Calculated properties

SnCdS2 [P3m1]
functional: DFT-PBEsol
volume per atom: 24.9 Å³/atom

gamma-H4NBr [P4/nmm], +0.75% uniaxial strain along [100]
functional: PBEsol+D3
volume per atom: 9.9 Å³/atom
expt.: unstrained H4NBr (P4/nmm): volume = 11.70 Å³/atom (diffraction)

Cs2H2FBr3 [Fmm2]
functional: hybrid DFT (HSE06)
ΔEf: -1.49 eV/atom

Mg4SeO3 [Pm-3m]
functional: DFT (LDA)
volume per atom: 12.1 Å³/atom

zinc-blende InP [F-43m]
functional: DFT-PBEsol
volume per atom: 25.4 Å³/atom
expt.: volume = 25.27 Å³/atom (diffraction)

Cs2AgTaSe4 [Fddd], +2% uniaxial deformation along [010], cell otherwise fixed
functional: DFT (r2SCAN)
minimum optical phonon frequency ω_min at the Γ point (imaginary modes negative): 12.46 cm-1

AuSb [I4/mmm]
functional: DFT-PBEsol
calculated E_gap: 0.00 eV

Sc2PbZrO6 [R3]
functional: DD-r²SCANH+SOC
calculated E_gap: 4.66 eV

TaNb3N4O4 [Cm]
functional: DFT (r2SCAN)
ΔEf: -1.98 eV/atom

Sn6SiO8 [F-43m], P = 7.5 GPa
functional: DFT-PBEsol
volume per atom: 16.0 Å³/atom
expt.: Sn6SiO8 (P63mc) at ambient pressure: volume = 18.77 Å³/atom (diffraction)

LaHfNi2Ge2 [P-3m1]
functional: hybrid DFT (HSE06)
calculated E_gap: 0.00 eV

ordered Sc0.75Ga0.25N [I4/mmm], P = 5 GPa
functional: PBEsol on HSE06 bands + SOC
orientation-averaged electron mobility at 300 K: 339.0 cm2/V·s
electron mobility in the ab plane at 300 K: 453.9 cm2/V·s
electron mobility (∥ c, 300 K): 109.2 cm2/V·s
μh (300 K, directional average): 173.1 cm2/V·s
μh,ab (300 K): 189.1 cm2/V·s
hole mobility parallel to c at T = 300 K: 141.1 cm2/V·s

BaZn2O3 [Immm]
functional: rigid-ion Morse (force field)
remark: doubtful: it relaxed to a cell whose proportions differ from the given one's by over 8%; without LO-TO splitting
highest phonon wavenumber at q = 0 (without LO–TO splitting): 644 cm-1

LaBiO2Se [P2_1/m]
functional: DFT (LDA)
remark: doubtful
orientationally averaged effective hole mass (harmonic average): 0.922 m₀

Au3VTe4 [P-43m]
functional: PET-OMAD-S+D3(BJ) (machine-learned potential)
remark: without LO-TO splitting
highest phonon wavenumber at q = 0 (without LO–TO splitting): 223 cm-1

ordered AlP0.75As0.25 [I-42m]
functional: HLE16
mean high-frequency relative permittivity: 6.891
static refractive index n(0) averaged over directions: 2.625

Al4AuCu [I422]
functional: SOGGA11
volume per atom: 16.7 Å³/atom

LuMoO4Br [P-1]
functional: DFT (r2SCAN)
ΔEf: -2.62 eV/atom

RbScTeSe [P1]
functional: DFT (r2SCAN)
volume per atom: 31.0 Å³/atom

Ni3C [R-3c], +2% uniaxial strain along [11-20], other dimensions held
functional: DFT (r2SCAN)
minimum optical phonon frequency ω_min at the Γ point (imaginary modes negative): 129.1 cm-1

ordered V3Mo0.5W1.5 [Amm2]
functional: PET-OMAD-S (machine-learned potential)
B0: 213 GPa

zinc-blende ZnS [F-43m], +2% biaxial strain in the (110) plane, other dimensions held
functional: DFT-PBEsol
energy relative to the unstrained structure: 6.958 meV/atom
⟨σ∥⟩ (tension positive): 3.429 GPa

Hf4AuSiC2 [P-6m2]
functional: DFT-PBEsol
remark: without LO-TO splitting
highest phonon wavenumber at q = 0 (without LO–TO splitting): 576 cm-1

Ag2ZnSiS4 [I-4], +0.8% uniaxial strain along [110]
functional: r²SCAN+D3(BJ)-ATM
volume per atom: 20.5 Å³/atom

ordered Ta2W0.5Mo0.5Cu [Amm2]
functional: vdW-DF3-opt1
mean density of states in a window of roughly ±0.2 eV centred on EF: 0.763 states/eV per atom

InGaAlP3 [P3m1]
functional: GFN1-xTB (tight binding)
B0: 71 GPa

LiGaS2 [I-42d]
functional: PET-MAD-S 1.6+D3(BJ) (machine-learned potential)
ΔEf: -1.28 eV/atom

AgGeSiAsP2 [P1]
functional: DFT (r2SCAN)
mean density of states in a window of roughly ±0.4 eV centred on EF: 0.135 states/eV per atom
Hill-averaged shear modulus GH: 33.06 GPa
isotropic Young's modulus in the Voigt–Reuss–Hill (VRH) scheme: 87.02 GPa
highest Γ-point phonon frequency of the simulation cell: 487.6 cm-1
energy of mixing ΔE_mix (reference states: AgGeSiP3 and AgGeSiAs3, both in space group Cm): 6.153 meV/atom
VRH Poisson's ratio: 0.316

MgHfN2 [I4_1/amd], [100] axis strained uniaxially by +3.6%
functional: hybrid DFT (HSE06)
calculated direct band gap: 1.725 eV

Ga2Al2N3As [Pm]
functional: hybrid DFT (HSE06)
volume per atom: 13.2 Å³/atom

TiSiC2 [P6_3mc]
functional: DFT (r2SCAN)
minimum optical phonon frequency ω_min at the Γ point (imaginary modes negative): 107.1 cm-1
average κL at 300 K: 86.42 W/m·K
κL (⊥ c, 300 K): 102.3 W/m·K
lattice contribution to the c-axis thermal conductivity at 300 K: 54.67 W/m·K
direction-averaged lattice contribution to the thermal conductivity at 300 K with every element isotopically pure: 93.13 W/m·K

Cu2InGaS4 [I-4], +5.4% shear strain between [001] and [110]
functional: WC
calculated direct band gap: 0.468 eV